DFT results

## SrAl2B2S7 (space group R32, No. 155)
r2SCAN results
electron effective mass m*: 0.98 m_e

## CSiO4 (space group F222, No. 22)
r2SCAN results
remark: doubtful
directionally averaged hole effective mass (harmonic mean): 4.342 m_e

## CuMg intermetallic (space group Pm-3m, No. 221)
EAM (force field) results
remark: without LO-TO splitting
top zone-centre optical mode: 260 cm-1

## AlB3N4 (space group Pmm2, No. 25)
GFN1-xTB (tight binding) results
remark: doubtful: it relaxed to a cell whose proportions differ from the given one's by over 8%
volume per atom: 11.5 Å^3/atom

## Ru5Cu2Al7 intermetallic (space group P4/mmm, No. 123), ε_biax = +0.8% in the (001) plane
r2SCAN results
E_strained − E_unstrained: 1.878 meV per atom
average in-plane normal stress (+ tensile, − compressive): 2.801 GPa

## Cd2SnGeO6 (space group R3, No. 146)
SevenNet-l3i5 (machine-learned potential) results
volume per atom: 11.9 Å^3/atom

## Al3As2Sb (space group Imm2, No. 44)
PBEsol results
volume per atom: 24.9 Å^3/atom

## AlB2-type CrB2 (space group P6/mmm), at 8 GPa
r2SCAN results
net magnetic moment μ: 0.65 μ_B/atom

## TmNiAs (thulium nickel arsenide) (space group F-43m, No. 216)
PBEsol results
mass per unit volume: 9.341 g/cc
nearest-neighbor distance averaged over all atoms: 2.595 Å
lattice parameter along the a axis: 5.992 Å
average nearest-neighbor distance at the 4-coordinate As site: 2.595 Å

## WZ indium(III) phosphide
HSE06 results
theoretical bandgap energy: 1.54 eV
experimental value: InP (P63mc): band gap 1.42 eV (nanostructure, 300 K, photoluminescence)

## cobalt (space group Fm-3m, No. 225)
optB88-vdW results
bulk elastic modulus: 217 GPa
experimental value: bulk modulus 182 GPa (300 K)

## Co2Ni3Si10 (space group Immm)
PBEsol results
enthalpy of formation: -0.54 eV/atom

## cubic perovskite strontium manganite, at the lattice parameters of SrVO3
LDA results
net magnetic moment μ: 0.60 μ_B/atom

## NiZnMn4O8 (space group C2/m)
PBE+U results
net magnetic moment μ: 0.14 μ_B/atom

## Y2Al3BN6 (space group Cm, No. 8), at p = 1.5 GPa
PBE results
distance from aluminum to the furthest atom in its first coordination sphere: 2.011 Å
dilatation ΔV/V: -1.331 %

## rutile magnesium fluoride (space group P4_2/mnm, No. 136)
PBEsol results
volume per atom: 11.0 Å^3/atom
experimental value: volume 10.88 Å³/atom (diffraction)